Calculated properties

AgNaSe [P63/mmc, #194] | PET-MAD-S 1.6 (machine-learned potential) (remark: without LO-TO splitting) | highest Γ-point phonon frequency: 181 cm⁻¹
In [I4/mmm] | HSE06 (remark: doubtful: the k-mesh, or the interpolation on it, may be too coarse) | DOS within ~0.2 eV of EF: 0.381 states/eV per atom
PbSn2In3Sb3 [R3, #146] | revTPSS | DOS within ~0.4 eV of EF: 0.394 states/eV per atom
OsP4 [C2221, #20], constrained to the FeP4 lattice | r2SCAN | wavenumber of the lowest-lying optical phonon at the Brillouin zone centre (negative if imaginary): 142.7 cm⁻¹
ordered Ti0.8Zr0.2 [I4/m, #87] | HISS | DOS within ~0.2 eV of EF: 0.824 states/eV per atom
Ni5Ta [Cmmm, #65] | PBEsol (remark: without LO-TO splitting) | highest Γ-point phonon frequency: 278 cm⁻¹
Zn3K6O [C2/m, #12] | HSE03 | mean atomic volume: 37.8 A^3/atom
VP2 [C2/m, #12] | r2SCAN+D3(BJ) | mean atomic volume: 13.4 A^3/atom
CoCN2 [P63/mmc, #194], -2% biaxial strain parallel to (0001) | PBEsol | DOS within ~0.2 eV of EF: 0.354 states/eV per atom | energy relative to the unstrained structure: 5.067 meV atom⁻¹ | mean in-plane stress (negative in compression): -4.862 GPa
Sn3CaSe4 [Pm-3m, #221] | PET-OMAD-S (machine-learned potential) | mean atomic volume: 26.2 A^3/atom
WPtNi [P4/nmm] | PBEsol | second-order elastic constant C13: 218.4 GPa | second-order elastic constant C33: 333.8 GPa | second-order elastic constant C44: 119.6 GPa | largest local magnetic moment (spin contribution): 0.551 μ_B | νH: 0.331 | polycrystalline P-wave velocity: 4.777 km/s
Mn3Mo2Si [R-3m, #166] | r2SCAN | total magnetic moment per atom: 0.85 Bohr magnetons per atom
ordered Hg0.5Zn0.5Se0.5Te0.5 [P3m1, #156] | PBEsol | mean atomic volume: 28.2 A^3/atom
Ta2Nb2CN3 [Pm, #6] | r2SCAN | λ: 0.310 | 300 K electron mean free path: 6.173 nm
3R delafossite CuYO2 | PBEsol (remark: without LO-TO splitting) | highest Γ-point phonon frequency: 674 cm⁻¹
HfTi3CN3 [P4mm, #99] | AM05 (remark: doubtful: it includes the strain energy of another functional's geometry) | E_form: -1.60 eV/atom
NbTaMo4 [Cmmm], +3% shear strain between [100] and [001] | r2SCAN | mean NN distance: 2.746 Å | shortest Mo–X distance (X in the first shell): 2.723 Å | longest Mo–X distance (X = first-shell neighbor): 2.793 Å
ordered Cd0.25Hg0.75S [I-42m, #121] | PET-OMat-S+D3(BJ) (machine-learned potential) | lattice thermal conductivity at 300 K, averaged over x, y and z: 0.954 W/m-K | lattice thermal conductivity κ⊥ (normal to c) at 300 K: 0.973 W/m-K | κL,c(300 K): 0.915 W/m-K | Tr(κL)/3 at 300 K with zero isotopic mass variance: 0.958 W/m-K
ordered Mg0.4Hg0.2Zn0.4Se [R3m, #160] | r2SCAN | theoretical Eg: 1.03 eV
cubic double perovskite NiIrSr2O6 | LDA | total magnetic moment per atom: 0.48 Bohr magnetons per atom
chalcopyrite InCuTe2 | HSE06 | theoretical Eg: 1.03 eV [observed: band gap = 0.95 eV (chalcopyrite, 298 K)]
Li2H4O2BrI [Pmm2, #25], under uniaxial strain of +1% in the [001] direction, other dimensions fixed | GW (G0W0 from r2SCAN) | theoretical Eg: 6.46 eV
Cu2ZrSc3 [P4/mmm, #123], +2.4% biaxial strain parallel to (001) | PBEsol | mean atomic volume: 19.0 A^3/atom
CrTiNa2S4 [P2/m, #10] | r2SCAN | E_form: -1.43 eV/atom
Pb4SSe2Te [R3m] | r2SCAN | crystallographic density Dx: 7.934 g/cm3 | mean NN distance: 3.071 Å | lattice constant a: 4.395 Å | unit-cell edge length c: 43.02 Å | mean radius of the first coordination shell around the lead site: 3.093 Å
InNi4Gd [F-43m, #216] | SCAN+rVV10 | mean atomic volume: 14.0 A^3/atom
NbNS [P21/c] | r2SCAN | DOS within ~0.4 eV of EF: 0.351 states/eV per atom
LaCa2N2 [C2/m, #12] | HSE12s | DOS within ~0.4 eV of EF: 0.147 states/eV per atom
AuCrZr2 [Fm-3m, #225], constrained to the Zr2MoAu lattice | WC | DOS within ~0.2 eV of EF: 1.127 states/eV per atom | ⟨vF⟩: 2.645 10⁵ m/s | electron spin polarization in an energy window around EF: -29.75 % | largest local magnetic moment (spin contribution): 1.509 μ_B
GaY [Cmcm, #63] | PBEsol | mean atomic volume: 23.2 A^3/atom [observed: volume = 23.79 Å³/atom (diffraction)]
Ag2CdPt [P-6m2, #187] | LDA | E_form: -0.02 eV/atom
V5NbHf2S12 [P1, #1] | r2SCAN (remark: doubtful) | conduction-band effective mass: 1.77 m_e